| formula | space group | case | theory | remark | result | lab value |
|---|---|---|---|---|---|---|
| (201) brannerite-type V2ZnO6 surface | C2/m, #12 | outermost layer O, subsurface O | DFT (r2SCAN) | - | outward relaxation of surface O atoms relative to the slab center 0.18 Å | - |
| cubic BAs | F-43m | C on As's site next to interstitial H | DFT (r2SCAN) | - | E_bind (positive means attraction) for C_As (q = -1) + H_i (q = +1) → (C_As–H_i) (q = 0) 1.91 eV; E_bind (positive means attraction) for C_As (q = -1) + H_i (q = 0) → (C_As–H_i) (q = -1) 1.40 eV | - |
| tetragonal Ga2SiSe | I-42d, #122 | Ga-site Pm (Pm_Ga) | r2SCAN with HSE06 band edges | - | no-phonon line energy for electron trapping by the defect in charge state +2 1.21 eV; relaxation energy E_rel (electron capture, initial charge +2) 0.32 eV; mean phonon energy of the q → q − 1 electron-capture transition with q = +2 17 meV; Huang–Rhys factor S (lower bound, electron capture, q = +2) 18.5; classical electron capture barrier ΔE_b (initial charge +2) 0.61 eV; peak photon energy emitted if electron capture by the +2 charge state is radiative 0.89 eV | - |
| SnO | Pbcm | - | r2SCAN+rVV10 | - | monolayer thickness excluding van der Waals radii 2.65 Å; interlayer spacing in the crystal 5.86 Å; closest atomic contact between neighboring layers 3.90 Å | - |
| rock-salt PbTe | Fm-3m | (111) surface, ending in half a plane of Te over Pb, from the bulk band edges | hybrid DFT (HSE06) | - | EA 4.15 eV | PbTe (Fm-3m): electron affinity 4.6 eV (photoemission) |
| orthorhombic Ga2CaO4 | Pna21, #33 | missing O atom (V_O), site at 0.09 0.13 0.52, multiplicity 4, Wyckoff letter a | r2SCAN with HSE06 band edges | further charges may be stable | transition level ε(2+/0) measured from the VBM 2.95 eV; transition level ε(2+/0) measured down from the CBM 1.92 eV | - |
| NiPd5 | P4/mmm | (100) surface, ending in half a plane of NiPd2 over 3 Pd | DFT (r2SCAN) | - | sphere-integrated magnetic moment of the topmost palladium atoms 0.33 μ_B; sphere-integrated magnetic moment of the topmost nickel atoms 1.16 μ_B | - |
| YAlSi2 | P-3m1 | (10-12) surface, ending in Al over YSi2 | DFT (r2SCAN) | - | direction-averaged surface stress (tensile positive) 1.3 N/m | - |